Computed values

Compound	Space group	System	Method	Remark	Result	lab value
LaHg3Al	I4mm	-	HSE06	-	formation energy per atom -0.44 eV/atom	-
tetragonal ZrTiPt2Si2	P-4m2	-4.5% biaxial strain in the (001) plane	PET-OMAD-S (machine-learned potential)	without LO-TO splitting	highest-frequency Γ mode without LO–TO splitting 376 1/cm	-
tetragonal NaAg4Cl5	I4/mmm	-	HSE06	-	volume per atom 22.1 Å^3/atom	-
cubic NbMn4Pb	F-43m	-	HSE06	-	mean density of states in a window of roughly ±0.2 eV centred on E_F 0.511 states/eV per atom; spin polarisation in the vicinity of the Fermi level -38.69 %; largest single-site spin moment (m_max) 4.149 Bohr magnetons	-
tetragonal MnAlGe (manganese aluminum germanide)	I4mm	-	PBEsol	without LO-TO splitting	highest-frequency Γ mode without LO–TO splitting 402 1/cm	-
tetragonal SrSnP	P4/nmm	-	HSE12s	-	volume per atom 28.5 Å^3/atom	-
cubic La3YSe4	Pm-3m	-	PBEsol	-	polycrystalline longitudinal sound velocity 4.402 km s⁻¹; transverse wave speed c_T in a polycrystalline solid 2.298 km s⁻¹; Debye temperature from elastic wave velocities 257.4 K	-
tetragonal TiW2Al2	P4/mbm	-	MACE-MPA-0 (machine-learned potential)	-	second-order elastic constant C44 155.8 GPa; Hill-averaged Poisson ratio 0.301; polycrystalline longitudinal sound velocity 6.398 km s⁻¹; transverse wave speed c_T in a polycrystalline solid 3.412 km s⁻¹; Debye temperature from elastic wave velocities 456.9 K	-
Heusler ScCu2In	-	-	LDA+U	-	lowest optical phonon frequency at Γ (imaginary shown as negative) 123.0 1/cm	-
orthorhombic Hg4Se2STe	Amm2	-	r2SCAN	-	density 7.724 g/cm³; mean distance to the closest neighbouring atom 2.641 angstrom; unit-cell parameter a 4.394 angstrom; lattice constant b 8.806 angstrom; lattice parameter c 12.44 angstrom; average distance from S to its 4 nearest neighbors 2.613 angstrom	-
MgZn3S4	P3m1	on the lattice of MgCd3S4	HSE06	-	mean distance to the closest neighbouring atom 2.496 angstrom; avg. NN distance at the Zn site (4 neighbors) 2.511 angstrom	-
orthorhombic Ru3Sn2Si	Cmmm	-	PBEsol	-	bulk modulus 209 GPa	-
tetragonal ordered InAs0.8Sb0.2	I-4m2	+1.6% uniaxial strain along [001]	r2SCAN	-	avg. transverse strain ε_T -0.552 %	-
tetragonal PtCu	P4/nmm	-	PBEsol	-	lowest optical phonon frequency at Γ (imaginary shown as negative) 92.25 1/cm	-
4H-silicon carbide	-	-1% biaxial strain in the (11-20) plane	MEAM (force field)	-	volume per atom 10.2 Å^3/atom	unstrained SiC (R3m): volume 10.35 Å³/atom (diffraction)
monoclinic VMoSb4	Cm	-	PET-OMAD-S (machine-learned potential)	-	G_H 67.62 GPa; Young's modulus (Voigt–Reuss–Hill average) 167.4 GPa; Hill-averaged Poisson ratio 0.238; polycrystalline longitudinal sound velocity 4.797 km s⁻¹; transverse wave speed c_T in a polycrystalline solid 2.813 km s⁻¹; Debye temperature from elastic wave velocities 339.1 K	-
monoclinic AuAlSe2O8	C2/m	-	r2SCAN	-	CBM effective mass 0.63 m_0	-
tetragonal Hf2Sn2O	P4/mmm	-	BEEF-vdW	-	lowest optical phonon frequency at Γ (imaginary shown as negative) 25.45 1/cm	-
cesium silver bismuth chloride double perovskite	Fm-3m	-	r2SCAN	without LO-TO splitting	highest-frequency Γ mode without LO–TO splitting 276 1/cm	highest zone-centre phonon 280 cm⁻¹ (single crystal, Raman spectroscopy at 532 nm)
tetragonal OF2 (oxygen difluoride)	I4_1/amd	-	HSE06+D3(BJ)	without LO-TO splitting	highest-frequency Γ mode without LO–TO splitting 1069 1/cm	-
tetragonal YZn6Sb	P4/mmm	on the lattice of YPd6Sb	optPBE-vdW	-	mean density of states in a window of roughly ±0.2 eV centred on E_F 0.456 states/eV per atom	-
tetragonal V2Co3	I4/mmm	at 8 GPa	SevenNet-l3i5 (machine-learned potential)	without LO-TO splitting	highest-frequency Γ mode without LO–TO splitting 311 1/cm	-
rock-salt niobium(IV) carbide	-	+0.75% uniaxial strain along [111]	r2SCAN	without LO-TO splitting	highest-frequency Γ mode without LO–TO splitting 507 1/cm	unstrained NbC (Fm-3m): zone-centre TO phonon 17 THz, or 567 cm⁻¹ (zone-centre optical mode, TO and LO not distinguished)
K3ScCl6	R-3	+2.4% uniaxial strain along [0001], other dimensions held	HSE06	-	lowest optical phonon frequency at Γ (imaginary shown as negative) 54.26 1/cm	-
tetragonal Ti2Ni2InBi	I-42d	-	HISS	-	bulk modulus 136 GPa	-
rhombohedral PdAu	R-3m	-	BEEF-vdW	-	mean density of states in a window of roughly ±0.4 eV centred on E_F 0.835 states/eV per atom	-
WRu2Cu	Pmmm	-	r2SCAN	-	electrical resistivity at 300 K 17.0 μΩ·cm	-
rhombohedral Ba2CuO2F	R-3m	-1% biaxial strain in the (0001) plane	vdW-DF-cx	-	E_strained − E_unstrained 0.882 meV atom⁻¹; mean biaxial stress (tension positive) -0.691 GPa	-
Ba5N2S2	C2/m	-	r2SCAN	-	formation energy per atom -1.33 eV/atom	-
Li2Ga2S3Se	C2	+2.25% shear strain between [001] and [010]	DD-r2SCANH	-	computed bandgap 4.66 eV	-
L12 Ni3Fe	-	+2.4% biaxial strain in the (001) plane	PBEsol	without LO-TO splitting	highest-frequency Γ mode without LO–TO splitting 283 1/cm	-
Ag2ZrP2	P-3m1	-	OFR2	-	formation energy per atom -0.48 eV/atom	-